crystal  space group  measured  functional  bulk modulus K [GPa]
MgCu₂  Fd3̄m  bulk modulus 88.8 GPa (single crystal, 200 K, adiabatic, from single-crystal elastic constants)  AM05  101
rock-salt NaBr  Fm3̄m  bulk modulus 19.5 GPa (ultrasonic)  LAK  25
hcp Y  P6₃/mmc  bulk modulus 40 GPa (hcp, equation of state fit)  BEEF-vdW  43
Bi₅In₂O₁₂  C2/m  -  r2SCAN  116
Sr3RuO6  P21/c  -  r2SCAN  115
rhombohedral GeTe  -  bulk modulus 36.7 GPa (resonant ultrasound spectroscopy at room temperature)  RPBE  23
body-centered cubic Rb  -  bulk modulus 2.61 GPa (isothermal, diamond anvil cell XRD)  revPBE+D3  3
V₅Co  Cmmm  -  r2SCAN  187
LaAuSb₂  P4/nmm  -  r2SCAN+rVV10, Reuss's bound at 300 K  69
Ba₂GaBi₅  I4mm  -  r2SCAN+rVV10  26
Ti₂VIn  P4/mmm  -  r2SCAN  113
Zr₂Ru₅Si₃  Cmc2₁  -  r2SCAN  225